Simulation summary

Task: estimate the GGA-PBE result for AlVSi2S2 (space group P4mm).
Answer: near-Fermi-level density of states (DOS, window half-width ≈ 0.2 eV) 0.583 states/eV per atom

Task: estimate the r²SCAN+D4 result for a 2D form of ordered InSe0.5S0.5 (+2.4% biaxial strain in its plane) (remark: doubtful).
Answer: valence band maximum below the vacuum level 6.39 eV

Q: What does GGA-PBE give for TiO (space group P-6m2) (remark: doubtful)?
A: The near-Fermi-level density of states (DOS, window half-width ≈ 0.2 eV) is 0.033 states/eV per atom.

Measurements on Li1 N1 O3 (R-3c) find a formation enthalpy of -483.1 kJ/mol, or -1.001 eV/atom (298 K).
Task: estimate the SevenNet-l3i5+D3(BJ) (machine-learned potential) result for Li1 N1 O3 (space group R3m, rhombohedral).
Answer: E_f -0.93 eV per atom

Q: What does GGA-PBEsol give for hcp Ag (space group P63/mmc, hexagonal) (-0.5% uniaxial strain along [0001])?
A: The near-Fermi-level density of states (DOS, window half-width ≈ 0.2 eV) is 0.296 states/eV per atom.

Q: What does SevenNet-l3i5 (machine-learned potential) give for the lithium tantalum niobium oxide Li2TaNbO6 (space group R3, rhombohedral) (+1% biaxial strain in the (0001) plane)?
A: The average volume per atom is 11.2 Å³/atom.

Experiment gives unstrained Ta2O5 (Amm2) a band gap of 4.0 eV (powder, diffuse reflectance).
Q: What does LAK give for the tantalum oxide Ta2O5 (space group Pbam, orthorhombic) (-3% biaxial strain in the (001) plane)?
A: The calculated min. direct gap is 3.661 eV.

Task: estimate the GGA-PBE result for the tungsten nitride WN (space group P-6m2, hexagonal) (on the lattice of WC).
Answer: near-Fermi-level density of states (DOS, window half-width ≈ 0.2 eV) 0.519 states/eV per atom and average Fermi velocity 6.830 10⁵ m/s

Task: estimate the MACE-MPA-0 (machine-learned potential) result for PdCrO2 (space group R-3m) (+1.2% shear strain between [0001] and [1-100]) (remark: not the ground state).
Answer: elastic strain energy 0.173 meV atom⁻¹ and shearing stress 0.387 GPa

Task: estimate the LDA result for Sr2SnGeF8 (space group P4mm).
Answer: electron effective mass 0.73 m₀

Q: What does SevenNet-0 (machine-learned potential) give for the cadmium zinc oxide CdZn5O6 (space group P3m1, trigonal)?
A: The E_f is -1.37 eV per atom.

Q: What does GGA-PBEsol give for the rubidium indium bromide RbInBr4 (space group P21/c, monoclinic)?
A: The E_f is -1.26 eV per atom.

Q: What does SevenNet-0 (machine-learned potential) give for the lead aluminum niobium oxide Pb2AlNbO6 (space group P4/mmm, tetragonal) (remark: without LO-TO splitting)?
A: The highest Γ-point phonon frequency is 658 cm-1.

Experiment gives unstrained BaFeO3 (perovskite type) a density of 6.303 g/cm³ (X-ray cell volume).
Q: What does GGA-PBEsol give for cubic BaFeO3 (space group Pm-3m) (+1% biaxial strain in the (001) plane)?
A: The mass per unit volume is 6.720 g cm⁻³, the nearest-neighbor distance averaged over all atoms is 2.109 Å, the minimum distance from Fe to its nearest neighbors is 1.930 Å, the d_max from Fe to its first coordination shell is 1.965 Å and the εzz (z normal to the (001) plane) is -0.793 %.

Task: estimate the GGA-PBE result for ordered Al0.5In0.5Sb (space group Ima2, orthorhombic).
Answer: calculated band-gap energy 0.75 eV

Q: What does GGA-PBE give for alpha-MnS (at 6 GPa) (remark: not the ground state; doubtful)?
A: The magnetic moment is 2.12 Bohr magnetons per atom.

Task: estimate the revPBE result for Mn2PtNi5 (space group Pmmm).
Answer: magnetic moment 1.16 Bohr magnetons per atom

Q: What does PET-MAD-S 1.6+D3(BJ) (machine-learned potential) give for ordered RuGe0.75Sn0.25 (space group R3, rhombohedral)?
A: The c44 is 70.04 GPa.

Task: estimate the r²SCAN result for the nickel indium antimonide Ni3In2Sb2 (space group C2/m, monoclinic).
Answer: calculated band-gap energy 0.00 eV

Q: What does GGA-PBE give for GeSiO4 (space group I-4) (-2% uniaxial strain along [100])?
A: The lattice parameter c is 7.575 Å, the mass per unit volume is 2.913 g cm⁻³, the nearest-neighbor distance averaged over all atoms is 1.656 Å, the minimum distance from Ge to its nearest neighbors is 1.755 Å, the d_max from Ge to its first coordination shell is 1.756 Å and the strain averaged over the two transverse directions is 0.100 %.

Q: What does GGA-PBEsol give for Co1 Ge2 Ni3 Si2 (space group Pm, monoclinic)?
A: The average volume per atom is 12.3 Å³/atom.

Q: What does r²SCAN give for ordered Zr0.75Ti0.25N (space group Imma, orthorhombic)?
A: The E_f is -1.94 eV per atom.

Task: estimate the GGA-PBE result for Ga1 P1 Se4 (space group I-4, tetragonal) (-2.4% biaxial strain in the (001) plane).
Answer: average volume per atom 27.2 Å³/atom

Q: What does LDA give for Se (space group C2/m) (remark: doubtful)?
A: The near-Fermi-level density of states (DOS, window half-width ≈ 0.2 eV) is 0.129 states/eV per atom.